GaAlPSb [P-4m2, no. 115], at 3 GPa / PET-MAD-S 1.6+D3(BJ) (machine-learned potential) / direction-averaged lattice contribution to the thermal conductivity at 300 K: 23.15 W m⁻¹ K⁻¹ / lattice thermal conductivity κ⊥ (normal to c) at 300 K: 26.14 W m⁻¹ K⁻¹ / lattice thermal conductivity in the c direction at 300 K: 17.17 W m⁻¹ K⁻¹ / orientation-averaged phonon thermal conductivity at 300 K for isotopically pure material: 23.73 W m⁻¹ K⁻¹
CuAlTe2 [I-42d], at 0.5 GPa / PET-OMAD-S (machine-learned potential) / direction-averaged lattice contribution to the thermal conductivity at 300 K: 9.976 W m⁻¹ K⁻¹ / lattice thermal conductivity κ⊥ (normal to c) at 300 K: 10.11 W m⁻¹ K⁻¹ / lattice thermal conductivity in the c direction at 300 K: 9.716 W m⁻¹ K⁻¹ / orientation-averaged phonon thermal conductivity at 300 K for isotopically pure material: 10.18 W m⁻¹ K⁻¹; vs observed: CuAlTe2 (I-42d) at ambient pressure: thermal conductivity 5.6 W/(m K) (300 K, less the electrons' part); CuAlTe2 (chalcopyrite, I-42d) at ambient pressure: thermal conductivity 0.0325 W/(cm K)
B3As2Bi [P3m1, no. 156] / PET-OMat-S (machine-learned potential) / direction-averaged lattice contribution to the thermal conductivity at 300 K: 108.9 W m⁻¹ K⁻¹ / lattice thermal conductivity κ⊥ (normal to c) at 300 K: 143.6 W m⁻¹ K⁻¹ / lattice thermal conductivity in the c direction at 300 K: 39.45 W m⁻¹ K⁻¹ / orientation-averaged phonon thermal conductivity at 300 K for isotopically pure material: 112.0 W m⁻¹ K⁻¹
normal spinel Mg2TiO4 / PET-OMAD-S (machine-learned potential) / direction-averaged lattice contribution to the thermal conductivity at 300 K: 27.47 W m⁻¹ K⁻¹ / orientation-averaged phonon thermal conductivity at 300 K for isotopically pure material: 28.11 W m⁻¹ K⁻¹
Mg5ZnO6 [P-6m2] / r2SCAN / direction-averaged lattice contribution to the thermal conductivity at 300 K: 30.65 W m⁻¹ K⁻¹ / lattice thermal conductivity κ⊥ (normal to c) at 300 K: 29.59 W m⁻¹ K⁻¹ / lattice thermal conductivity in the c direction at 300 K: 32.77 W m⁻¹ K⁻¹ / orientation-averaged phonon thermal conductivity at 300 K for isotopically pure material: 32.00 W m⁻¹ K⁻¹
ScAuO2 [P63/mmc] / PBEsol (remark: doubtful) / direction-averaged lattice contribution to the thermal conductivity at 300 K: 12.08 W m⁻¹ K⁻¹ / lattice thermal conductivity κ⊥ (normal to c) at 300 K: 10.44 W m⁻¹ K⁻¹ / lattice thermal conductivity in the c direction at 300 K: 15.34 W m⁻¹ K⁻¹ / orientation-averaged phonon thermal conductivity at 300 K for isotopically pure material: 12.08 W m⁻¹ K⁻¹
ZnAs [Pbca], -1.6% uniaxial strain along [010] / PET-MAD-S 1.6 (machine-learned potential) / direction-averaged lattice contribution to the thermal conductivity at 300 K: 3.402 W m⁻¹ K⁻¹ / orientation-averaged phonon thermal conductivity at 300 K for isotopically pure material: 3.418 W m⁻¹ K⁻¹; vs observed: unstrained ZnAs (Pbca): thermal conductivity 2 W/(m K) (295 K, total conductivity measured at 2-400 K)
In2GaP2Sb [I-4m2, no. 119], at 2 GPa / PET-OMat-S (machine-learned potential) / direction-averaged lattice contribution to the thermal conductivity at 300 K: 8.353 W m⁻¹ K⁻¹ / lattice thermal conductivity κ⊥ (normal to c) at 300 K: 10.08 W m⁻¹ K⁻¹ / orientation-averaged phonon thermal conductivity at 300 K for isotopically pure material: 8.423 W m⁻¹ K⁻¹
Ga4As3P [P-43m, no. 215] / r2SCAN / direction-averaged lattice contribution to the thermal conductivity at 300 K: 37.21 W m⁻¹ K⁻¹ / orientation-averaged phonon thermal conductivity at 300 K for isotopically pure material: 37.96 W m⁻¹ K⁻¹
Ba3P2O8 [R-3m, no. 166] / PET-OMAD-S (machine-learned potential) / direction-averaged lattice contribution to the thermal conductivity at 300 K: 1.587 W m⁻¹ K⁻¹ / lattice thermal conductivity κ⊥ (normal to c) at 300 K: 1.425 W m⁻¹ K⁻¹ / lattice thermal conductivity in the c direction at 300 K: 1.911 W m⁻¹ K⁻¹ / orientation-averaged phonon thermal conductivity at 300 K for isotopically pure material: 1.591 W m⁻¹ K⁻¹
LiGaC [F-43m] / r2SCAN (remark: doubtful: two programs disagree under PBEsol) / direction-averaged lattice contribution to the thermal conductivity at 300 K: 38.10 W m⁻¹ K⁻¹ / orientation-averaged phonon thermal conductivity at 300 K for isotopically pure material: 48.25 W m⁻¹ K⁻¹
AlInSb2 [P-4m2, no. 115] / PBEsol / direction-averaged lattice contribution to the thermal conductivity at 300 K: 13.35 W m⁻¹ K⁻¹ / lattice thermal conductivity κ⊥ (normal to c) at 300 K: 14.11 W m⁻¹ K⁻¹ / lattice thermal conductivity in the c direction at 300 K: 11.84 W m⁻¹ K⁻¹ / orientation-averaged phonon thermal conductivity at 300 K for isotopically pure material: 13.43 W m⁻¹ K⁻¹
ScIn2N3 [P-3m1, no. 164], -1% biaxial strain in the (0001) plane / PET-OMat-S+D3(BJ) (machine-learned potential) / direction-averaged lattice contribution to the thermal conductivity at 300 K: 10.91 W m⁻¹ K⁻¹ / lattice thermal conductivity κ⊥ (normal to c) at 300 K: 11.33 W m⁻¹ K⁻¹ / lattice thermal conductivity in the c direction at 300 K: 10.07 W m⁻¹ K⁻¹ / orientation-averaged phonon thermal conductivity at 300 K for isotopically pure material: 10.92 W m⁻¹ K⁻¹
MgHg2Te3 [P3m1] / r2SCAN (remark: doubtful) / direction-averaged lattice contribution to the thermal conductivity at 300 K: 1.501 W m⁻¹ K⁻¹ / lattice thermal conductivity in the c direction at 300 K: 1.238 W m⁻¹ K⁻¹ / orientation-averaged phonon thermal conductivity at 300 K for isotopically pure material: 1.509 W m⁻¹ K⁻¹
anatase TiO2 [I41/amd] / PET-OMat-S (machine-learned potential) / direction-averaged lattice contribution to the thermal conductivity at 300 K: 7.469 W m⁻¹ K⁻¹ / lattice thermal conductivity κ⊥ (normal to c) at 300 K: 9.045 W m⁻¹ K⁻¹ / lattice thermal conductivity in the c direction at 300 K: 4.317 W m⁻¹ K⁻¹ / orientation-averaged phonon thermal conductivity at 300 K for isotopically pure material: 7.486 W m⁻¹ K⁻¹; vs observed: TiO2 (I41/amd): thermal conductivity 13.9 W/(m K) (film, 345 nm, in the basal plane, 295 K, beam-offset time-domain thermoreflectance), thermal conductivity 4.3 W/(m K) (film, 345 nm, along c, 295 K, time-domain thermoreflectance); TiO2 (anatase, I41/amd): thermal conductivity 5.7 W/(m K) (300 nm polycrystalline sputtered film, through-thickness, electrical conductivity below 3 S/m, pulsed light heating thermoreflectance)
BN [F-43m, no. 216] / r2SCAN / direction-averaged lattice contribution to the thermal conductivity at 300 K: 832.2 W m⁻¹ K⁻¹ / orientation-averaged phonon thermal conductivity at 300 K for isotopically pure material: 1851 W m⁻¹ K⁻¹; vs observed: thermal conductivity 6 W/(cm K) (cubic, 300 K)